crystal & space group & case & functional & remark & result & experimental value \\
\hline
TaWMo4CuIr & Pmm2 & - & HSE06 & - & volume 15 Å³/atom & - \\
NaCd2InS4 & I-42m & - & PBEsol & - & elastic constant C13 44.07 GPa; elastic constant C33 52.59 GPa; elastic constant C44 20.05 GPa; Poisson's ratio (Hill average) 0.377; longitudinal speed of sound in a polycrystal 4.070 km/s; transverse speed of sound in a polycrystal 1.808 km/s & - \\
Mn2HgS2Te & I-4m2 & - & PBEsol+SOC & not the ground state & density of states within about 0.2 eV of the Fermi level 0.373 states/eV per atom; largest spin moment on one atom 4.192 μB; largest orbital moment on one atom, in size 0.018 μB & - \\
Ti3Pt2NiSi3 & P3m1 & - & LDA & - & hole mass (harmonic mean over directions) 1.813 m_e & - \\
Hf4MgN2Se & P-6m2 & - & PBEsol & - & volume 16 Å³/atom & - \\
MgZn3Te4 & P-43m & - & PBEsol & - & calculated band gap 1.3 eV & MgZn3Te4 (alloy, F-43m): band gap = 2.4 eV (UV-vis-NIR transmittance) \\
Sn3Si6C & Imm2 & - & PBEsol & doubtful: the k-mesh, or the interpolation on it, may be too coarse & density of states within about 0.2 eV of the Fermi level 0.134 states/eV per atom & - \\
Rh6PdCu & C2/m & C2/m atomic arrangement with 83% mixed pairs & HSE06 & doubtful: it includes the strain energy of another functional's geometry & energy of formation 0.1 eV/atom & - \\
Cs2InBiBr6 & Fm-3m & +1% biaxial strain parallel to (001) & PET-OMat-S (machine-learned potential) & - & energy relative to the unstrained cell 0.872 meV/atom; mean in-plane stress, positive in tension 0.313 GPa & - \\
LaGd5IrSe2 & Amm2 & - & PBEsol & - & volume 24 Å³/atom & - \\
MgPd5Hg2 & I4/mmm & - & HSE06 & - & volume 16 Å³/atom & - \\
Pt4Ag2InGa & P4/mmm & +2% biaxial strain parallel to (001) & LAK & - & calculated band gap 0.0 eV & - \\
Mo4SSe3Te4 & Cm & at 6 GPa & r²SCAN+rVV10 & - & calculated smallest direct gap 1.050 eV & - \\
PbAg2SnS4 & I222 & - & r2SCAN & - & hole mass (harmonic mean over directions) 0.418 m_e & - \\
RuWMoO8 & Cm & -1.5% biaxial strain in the (100) plane & PBEsol+DMFT & - & calculated band gap 0.0 eV & - \\
Na2PdNiH6 & P-3m1 & - & HSE06 & - & energy of formation -0.2 eV/atom & - \\